Calculated properties

CdCu2PbS3Se (Cm, monoclinic); r2SCAN; magnetic moment 0.00 μB per atom
cadmium zinc sulfide (CdZn3S4) (P-43m, cubic); HSE06; calculated band gap 2.88 eV; vs lab value: Cd0.25Zn0.75S (alloy, P63mc): band gap 3.2 eV (film, optical absorption)
scandium telluride (ScTe) (P63/mmc, hexagonal), (10-10) face; r2SCAN; work function 3.49 eV
Cd5STe4 (Imm2, orthorhombic), (152) face; r2SCAN+rVV10; surface energy 0.39 J/m²